We ran r²SCAN+D3(BJ) on C₁₈H₁₀Cl₂O₂S₂ (space group #2) and found that its average volume per atom is 11.0 A^3/atom. Experimentally, C18H10Cl2O2S2 (P-1) has a volume of 11.20 Å³/atom (130 K, diffraction).
We ran mBEEF on Mg2SeS (space group P-4m2) (-1% uniaxial strain along [100]) (remark: doubtful) and found that its m_h* (harmonic average over directions) is 0.742 m₀.
When HfRu₂Cu (space group #123) is calculated with LAK, the enthalpy of formation is -0.24 eV/atom.
When Pr₂Fe₂O₃Se₂ (space group #139) is calculated with MACE-MPA-0 (machine-learned potential) (remark: doubtful: it relaxed to a cell whose proportions differ from the given one's by over 8%), the average volume per atom is 18.1 A^3/atom.
When Cu9In2Ge (space group P4/mmm) (+1% biaxial strain in the (110) plane) is calculated with PET-OMAD-S (machine-learned potential), the E_strain is 1.497 meV atom⁻¹ and the average in-plane stress (tensile positive) is 1.793 GPa.
We ran SevenNet-0 (machine-learned potential) on IrCo₃Ni₂ (space group #38) (remark: without LO-TO splitting) and found that its maximum zone-center phonon frequency (no LO-TO splitting) is 275 cm^-1.
When RuAg₃Co₂ (space group #156) is calculated with PBEsol, the near-Fermi-level density of states (DOS, window half-width ≈ 0.2 eV) is 0.919 states/eV per atom, the spin polarization around the Fermi energy is -26.21 % and the largest atomic spin magnetic moment is 1.722 μB.
When Ag₃AsO₄ (space group #15) is calculated with SevenNet-0 (machine-learned potential), the lowest ω_opt(Γ) (< 0 if imaginary) is 19.32 cm^-1.
When Ba₃SnO₅ (space group #215) is calculated with MACE-MPA-0 (machine-learned potential) (remark: without LO-TO splitting), the maximum zone-center phonon frequency (no LO-TO splitting) is 625 cm^-1.
We ran SevenNet-l3i5 (machine-learned potential) on ordered Mn₂Ga₀.₅In₀.₅ (space group #65) (remark: doubtful: it relaxed to a cell whose proportions differ from the given one's by over 8%) and found that its enthalpy of formation is 0.05 eV/atom.
We ran r²SCAN+D3(BJ) on C4H6N2S2Sn (space group Pmmn) (at 1 GPa) and found that its conduction-band effective mass is 1.01 m₀.
When ScSeF (space group #59) is calculated with LDA (remark: doubtful: it includes the strain energy of another functional's geometry), the enthalpy of formation is -2.71 eV/atom.
When reidite (ZrSiO₄) (space group #88) ((110) plane strained biaxially by +1.5%) is calculated with HSE06, the calculated smallest direct gap is 6.061 eV, the m_h* (harmonic average over directions) is 1.561 m₀, the E_strain is 5.520 meV atom⁻¹ and the average in-plane stress (tensile positive) is 6.280 GPa.
We ran r²SCAN on LiNbRuPb (space group #216) and found that its conduction-band effective mass is 0.43 m₀.
We ran SCAN0 on Ca₃HfMn₂O₉ (space group #164) (lattice parameters set to Sr₃HfMn₂O₉ values) and found that its magnetic moment per atom is 0.00 Bohr magnetons per atom.
We ran r²SCAN on Sr₆N₂BiP (space group #225) and found that its density ρ is 4.830 g cm⁻³, its ⟨d_NN⟩ is 2.787 Å, its lattice constant a is 10.30 Å and its mean P-site bond distance (CN = 12) is 3.640 Å.
We ran r²SCAN+D3(BJ) on Ag₃Pd₅ (space group #12) (C2/m configuration, 46% heteroatomic pairs) (remark: doubtful: it includes the strain energy of another functional's geometry) and found that its E − E(Imm2 ordering) is -8.051 meV atom⁻¹.
When CTe2 (space group Pbcn) (at 1.5 GPa) is calculated with HSE06+D3, the lowest ω_opt(Γ) (< 0 if imaginary) is 10.89 cm^-1.
We ran SevenNet-l3i5 (machine-learned potential) on Y₆Rh₂Al₅ZnGe₄ (space group #38) and found that its average volume per atom is 19.7 A^3/atom.
We ran r²SCAN on Ga₂AlTe₄ (space group #1) (remark: doubtful: it includes the strain energy of another functional's geometry) and found that its E − E(I4̄2m ordering) is 10.02 meV atom⁻¹.
When MnSiN2 (space group P63/mmc) is calculated with r²SCAN (remark: not the ground state), the polycrystalline shear wave velocity is 5.768 km s⁻¹ and the θ_D from elastic constants is 879.5 K.
We ran PET-OMat-S (machine-learned potential) on Ti₄Fe₅Ga (space group #123) and found that its enthalpy of formation is -0.38 eV/atom.
We ran HSE06 on Na₂ZrSeO₆ (space group #148) ((0001) plane strained biaxially by +2%) and found that its calculated band gap is 3.55 eV.
When Ti₂Sn (space group #194) (-1.5% uniaxial strain parallel to [112̄0]) is calculated with r²SCAN, the average volume per atom is 18.0 A^3/atom. Experiment gives unstrained Ti2Sn (P63/mmc) a volume of 17.81 Å³/atom (diffraction).
When TeSe₂ (space group #5) is calculated with HSE06+D3(BJ), the incompressibility is 29 GPa.
We ran r²SCAN on Mg₂Cd₂S₃Te (space group #160) and found that its calculated band gap is 0.97 eV.
We ran PBEsol on Mg₂Rh₃Pt (space group #166) (at 2.5 GPa) and found that its average volume per atom is 15.8 A^3/atom.
We ran HSE06 on Pd2AlSn (space group P21/c) (-2.4% uniaxial strain along [001]) and found that its near-Fermi-level density of states (DOS, window half-width ≈ 0.4 eV) is 0.217 states/eV per atom and its σ (uniaxial, tension positive) is -2.640 GPa.
We ran PBEsol on Mo₄V (space group #87) and found that its calculated band gap is 0.00 eV.
We ran LDA on CdHfO₃ (space group #148) (remark: doubtful) and found that its m_h* (harmonic average over directions) is 1.255 m₀.
When Zr₂PtS₆ (space group #162) is calculated with LDA, the calculated band gap is 1.06 eV.
When V3NbNi2 (space group P4/mmm) is calculated with PBEsol, the density ρ is 7.774 g cm⁻³, the ⟨d_NN⟩ is 2.528 Å, the lattice constant a is 3.085 Å, the cell length c is 8.150 Å and the mean Ni-site bond distance (CN = 14) is 2.710 Å.